DFT results

Task: estimate the r²SCAN result for Ti₃SnC₄(100) surface (space group Pm3̄m, no. 221).
Answer: surface energy 1.31 J/m²

Task: estimate the r²SCAN result for Mn₆FeCo₅ (space group Immm, no. 71).
Answer: magnetic moment 1.92 μB per atom

Q: What does an estimate of Eu²⁺'s light (r2SCAN+U ΔSCF and a learned potential's force constants, scaled to measurement) give for Sr₃(BO₃)₂ (strontium orthoborate) (space group R3̄c, no. 167)?
A: The estimated energy of Eu²⁺'s 5d-4f emission is 2.16 eV.

Q: What does r²SCAN give for NpNbO₄ (space group C2/c, no. 15)?
A: The elongation of the equilibrium shape is 1.07, the flatness of the equilibrium shape is 1.27, the share of the equilibrium shape on its main form of face is 25 %, the mean surface energy of the equilibrium shape is 0.97 J/m², the formation energy of a 5 nm particle is -3.171 eV per atom and the sphericity of the equilibrium shape is 0.927.

Q: What does r²SCAN give for PuFeAl₄(001) surface (space group Pmma, no. 51)?
A: The surface energy is 1.35 J/m².

Q: What does r²SCAN give for Zn₂Ni₃SbO₈ (space group P4₃32, no. 212)?
A: The largest atomic moment is 1.64 μB, the magnetisation is 0.00 T and the lead of parallel spins over the best other order is -3 meV per magnetic atom.

Q: What does HSE give for MgZn3O4 (space group Pm-3m)?
A: The calculated band gap is 3.05 eV.
Experimentally, MgZn3O4 (alloy, P63mc) has a band gap of 3.83 eV (film, optical absorption).

Q: What does the study of doping limits (r2SCAN, against HSE06's band edges) give for AgCdInS3 (space group Cm)?
A: The n-type doping limit below the conduction-band bottom is -0.03 eV and the p-type doping limit above the valence-band top is 0.33 eV.

Q: What does r2SCAN+rVV10 give for ZrTiPd(111) surface (space group P4/nmm, no. 129)?
A: The surface energy is 2.19 J/m².

Task: estimate the r²SCAN result for TbZnGe (space group P63/mmc) (remark: 4f moments left out).
Answer: magnetic moment 0.00 μB per atom

Task: estimate the r2SCAN+rVV10 result for AlZr3N2 (space group P63/mmc).
Answer: bulk modulus 180 GPa

Q: What does HSE give for In₈Mo(PF₆)₇F₆ (space group P1̄, no. 2)?
A: The calculated band gap is 2.31 eV.

Task: estimate the r²SCAN result for TiRh₄CdIn₂ (space group I4/mmm, no. 139).
Answer: root-mean-square Fermi velocity 3.67 10⁵ m/s, plasma frequency along a 3.54 eV, plasma frequency along b 3.54 eV and plasma frequency along c 2.88 eV

Q: What does r²SCAN give for VFeH (space group Pmma)?
A: The density is 6.66 g/cm³, the energy above competing phases is 142 meV/atom, the cohesive energy is 3.96 eV/atom and the states at Fermi level is 0.46 per eV per atom.

Q: What does r²SCAN give for Zr₅AlPb₃ (space group P6₃/mcm, no. 193)?
A: The shear modulus is 66 GPa and the Young's modulus is 165 GPa.

Task: estimate the r²SCAN result for H in an interstitial position in Ti₃Ga₂N (space group P4₁32, no. 213).
Answer: binding energy of one added H atom 0.03 eV, volume that one added H atom takes up 2.6 Å³ and change of the cell's net moment with one H atom added 0.00 μB